First-principles data

crystal, space group, system, theory, remark, result, experiment
Ti₂MoPt, P4/mmm, -, MACE-MPA-0 (machine-learned potential), -, lowest zone-center optical phonon frequency (negative if imaginary) 112.5 cm^-1, -
VTe₂, P6₃mc, at 1 gigapascals, rev-vdW-DF2+SOC, doubtful, magnetic moment 0.24 μB per atom, -
In6N2P3Sb, Pm, -, DFT-r2SCAN, -, ΔEf -0.10 eV atom⁻¹, -
Ta₆CrOsRu₄, Immm, -, PET-OMat-S (machine-learned potential), -, incompressibility 243 GPa, -
Cr₂P₂O₇, P2₁/c, -, DFT-r2SCAN, -, ρ_calc 3.633 g/cc; mean nearest-neighbour distance 1.610 Å; a 4.566 Å; lattice parameter b 10.26 Å; c 5.555 Å; cell angle beta (conventional cell) 102.4 °, -
BaAg2Ge2, I4/mmm, +1.6% uniaxial strain along [100], SevenNet-l3i5 (machine-learned potential), -, volume 23.9 Å³ per atom, unstrained BaAg2Ge2 (I4/mmm): volume 22.42 Å³/atom (diffraction)
CdHgO₂, I4̄2d, -, DFT-r2SCAN, -, ΔEf -0.70 eV atom⁻¹, -
Fe2CoPd, I4/mmm, -, WC, -, magnetic moment 1.80 μB per atom, -
B2 TiRu, Pm-3m, "+1.5% uniaxial strain along [111], other dimensions held", v2-sregTM, -, electronic density of states near the Fermi level (within about 0.2 eV) 0.244 states/eV per atom; average Fermi velocity 7.040 10⁵ m/s, -
Sr₄Hf₄O₁₁, Amm2, -, DFT-PBEsol, -, volume 14.1 Å³ per atom, -
Zr₃TiO₈, Pmm2, -, TPSS, -, theoretical bandgap energy 2.76 eV, -
CuAlS2, Pmn21, -, SevenNet-0 (machine-learned potential), -, volume 19.8 Å³ per atom, CuAlS2 (I-42d): volume 18.38 Å³/atom (diffraction)
La4Zn2Al, R-3m, -, DFT-r2SCAN, -, electronic density of states near the Fermi level (within about 0.2 eV) 0.974 states/eV per atom; Voigt–Reuss–Hill shear modulus 10.31 GPa; VRH Young's modulus 28.38 GPa; single-crystal elastic constant C11 60.70 GPa; single-crystal elastic constant C12 38.76 GPa; single-crystal elastic constant C13 15.57 GPa, -
Nb, Im-3m, -0.8% biaxial strain in the (110) plane, DFT-r2SCAN, doubtful: two programs disagree under PBEsol, 589 nm refractive index 2.947, unstrained Nb (Im-3m): refractive index 2.83 (at 632.8 nm)
MgTiTe2, P63/mmc, -, DFT-PBEsol, -, volume 23.2 Å³ per atom, -
Cs₂CrClBr₅, I4mm, under biaxial strain of -2.4% in the (001) plane, DFT-r2SCAN, -, ε⊥ (normal to the (001) plane) 2.375 %, -